Calculated properties

| Formula | Symmetry | Case | Method | Remark | Result | lab value |
|---|---|---|---|---|---|---|
| orthorhombic Ca3AlNSb2 | Immm, No. 71 | - | DFT (r2SCAN) | - | ΔEf -1.02 eV atom⁻¹ | - |
| cubic strontium hexafluorozirconate | Fm-3m, No. 225 | in the unit cell of SrTiF6 | DFT (r2SCAN) | doubtful | hole effective mass mh* harmonically averaged over directions 5.353 m0 | - |
| tetragonal TaNbPd | P4/nmm, No. 129 | (001) biaxial strain, ε = -3% | PET-OMat-S (machine-learned potential) | - | energy difference ΔE with respect to the unstrained lattice 26.50 meV per atom; average in-plane stress (tensile positive) -8.096 GPa | - |
| orthorhombic Cr3Al2Ga2 | Cmmm, No. 65 | - | PET-OMat-S (machine-learned potential) | - | Voigt–Reuss–Hill shear modulus 59.43 GPa; Young's modulus (Voigt–Reuss–Hill average) 155.9 GPa; ν_VRH 0.312; longitudinal sound velocity vl (polycrystalline) 6.114 km s⁻¹; shear sound speed (polycrystalline) 3.197 km s⁻¹; Debye temperature from elastic constants 439.1 K | - |
| rhombohedral CoCrH6 | R-3, No. 148 | - | DFT (LDA) | - | maximum local spin moment 2.471 μ_B | - |
| monoclinic C6F4S4 | P21/c, No. 14 | - | rVV10 | - | hole effective mass mh* harmonically averaged over directions 1.878 m0 | - |
| 1T-platinum(IV) sulfide | P-3m1, No. 164 | - | r²SCAN+D3(BJ) | - | atomic volume 18.5 A^3/atom | volume 18.26 Å³/atom (diffraction) |
| Ti4RuAu | P4/mmm | - | hybrid DFT (HSE06) | doubtful: it includes the strain energy of another functional's geometry | ΔEf -0.50 eV atom⁻¹ | - |
| Sc3YN2 | P63/mmc | at 2 GPa | DFT (r2SCAN) | - | density of states within about 0.4 eV of the Fermi energy 0.710 states/eV per atom | - |
| tetragonal VW2 | I4/mmm, No. 139 | - | DFT (r2SCAN) | - | theoretical bandgap 0.00 eV | - |
| rhombohedral ordered Hg0.5Zn0.5S0.25Se0.75 | R3m, No. 160 | - | PET-OMAD-S (machine-learned potential) | - | atomic volume 24.6 A^3/atom | - |
| Mg2Hg2S3Se | R-3m | - | DFT-PBEsol | - | density of states within about 0.2 eV of the Fermi energy 0.214 states/eV per atom | - |
| orthorhombic ScPdGa | Pnma, No. 62 | - | DFT-PBEsol | - | lattice constant a 6.208 Å; lattice constant b 4.344 Å; unit cell dimension c 7.504 Å; density ρ 7.257 g/cc; mean nearest-neighbour (NN) spacing 2.607 Å; minimum nearest-neighbour distance for Pd 2.516 Å | a = 6.281, b = 4.358, c = 7.552 Å (X-ray diffraction, on the paper's own axes) |
| trigonal MgHg2STe2 | P3m1, No. 156 | - | PET-MAD-S 1.6 (machine-learned potential) | - | ΔEf -0.57 eV atom⁻¹ | - |
| orthorhombic Ni3HgAlGa | Pmmm, No. 47 | (001) biaxial strain, ε = -0.5% | DFT-PBEsol | - | atomic volume 12.8 A^3/atom | - |
| monoclinic C6H10S2 | P21/c, No. 14 | (001) biaxial strain, ε = -1.5% | r²SCAN+rVV10 | - | atomic volume 10.2 A^3/atom | - |